Calculated properties

HSE06 gives SrTaNO2 (space group I4cm) a calculated max. energy gap near E_F of 2.817 eV and a calculated occupied-unoccupied gap of 2.817 eV. In experiments on SrTaNO2 (alloy, I4/mcm), the band gap is 2.11 eV. PBEsol gives Ag at the vanadium position in L12 VPd3 (1 in every 8 substituted) (remark: doubtful) an electronic density of states near the Fermi level (within about 0.4 eV) of 0.909 states/eV per atom, a spin polarization near the Fermi level of 20.17 %, a net spin magnetisation per cell of 2.575 μ_B and a maximum spin magnetic moment on a single atom of 1.394 μ_B. TM gives Au at the Pd position (site 2 of 5) in ScPd14Zn (space group P4/mmm, No. 123) (7.14% Au doping) an electronic density of states near the Fermi level (within about 0.4 eV) of 0.981 states/eV per atom. r2SCAN gives Sc at the Hf position in Hf2Ge (space group I4/mcm, No. 140) (1 in every 16 substituted) an electronic density of states near the Fermi level (within about 0.4 eV) of 0.450 states/eV per atom. DD-RSH-CAM gives Cd3Zn5S5Se3 (space group Pm, No. 6) a calculated max. energy gap near E_F of 2.603 eV and a calculated occupied-unoccupied gap of 2.603 eV. rev-vdW-DF2 gives a neutral vacancy on the Ca sublattice in Ca2MgPt4Al3 (space group P-4m2, No. 115) (40-atom simulation cell) an electronic density of states near the Fermi level (within about 0.4 eV) of 0.385 states/eV per atom. PBEsol+D3(BJ) gives MgCdS2 (space group P-4m2) a calculated max. energy gap near E_F of 1.952 eV and a calculated occupied-unoccupied gap of 1.952 eV. HSE06 gives a (11-20)-oriented surface of Si5C3 (space group P3m1, No. 156) (6.3 Å thick film) an electron affinity χ of 4.62 eV. HSE06 gives the (010) surface of MgHgS2 (space group Cm) (10.3 Å film) an electron affinity χ of 3.99 eV. MACE-MPA-0 (machine-learned potential) predicts that Ta6PdPt (space group Pm-3, No. 200) has a transverse elastic wave velocity in the polycrystal of 2.300 km s⁻¹ and a Debye temperature from elastic wave velocities of 298.9 K. PBEsol gives Hf6GaBi2 (space group P-62m, No. 189) a c33 of 148.2 GPa, a c44 of 65.15 GPa, a ν_VRH of 0.301, an isotropic aggregate V_P of 3.754 km s⁻¹, a transverse elastic wave velocity in the polycrystal of 2.004 km s⁻¹ and a Debye temperature from elastic wave velocities of 239.9 K. HSE06 predicts that Ag2Cu (space group P4/nmm) has an electronic density of states near the Fermi level (within about 0.2 eV) of 0.237 states/eV per atom.